Simulation summary

Crystal; Symmetry; Case; Functional; Remark; Result; lab value
Ta3CN2; Amm2; (010) surface, 13.7 Å film; rev-vdW-DF2; doubtful: it includes the strain energy of another functional's geometry; specific surface energy 3.60 J m-2; -
alpha-cristobalite silica; P4₁2₁2; -; MACE-MPA-0 (machine-learned potential); -; atomic volume 15.5 Å^3/atom; volume 14.36 Å³/atom (301 K, diffraction)
Zr₂S₃Se; P3̄m1; neutral missing zirconium atom (site 2 of 3), 36-atom simulation cell; PBE0@PBE; -; "calculated largest gap near E_F 1.899 eV; calculated energy of the lowest unoccupied state relative to the highest occupied state 1.899 eV"; -
Hf3Rh3Si2Ge; P3; As substituting for Si (next to 3 Hf and 6 Rh), 1 in 6; DFT-PBE; -; electronic density of states near the Fermi level (within about 0.4 eV) 0.574 states/eV per atom; -
Zr; -; (111) film, about 10 Å thick, with Ta for the outermost Zr; DFT (r2SCAN); -; work function φ 4.60 eV; -
Cu₂ClI(010) surface; Pmc2₁; 14.0-Å-thick slab; PBE+D3(BJ); doubtful: it includes the strain energy of another functional's geometry; specific surface energy 0.03 J m-2; -
Ni2CuSn; Ama2; -; PET-OMat-S (machine-learned potential); -; lowest q = 0 optical phonon frequency ν_opt (minus sign if imaginary) 79.67 cm⁻¹; -
strontium lanthanum ruthenium oxide (Sr₂LaRuO₆); R3̄; neutral missing oxygen atom, 30-atom simulation cell; DFT-PBEsol; not the ground state; maximum host-atom displacement 1.224 Å; -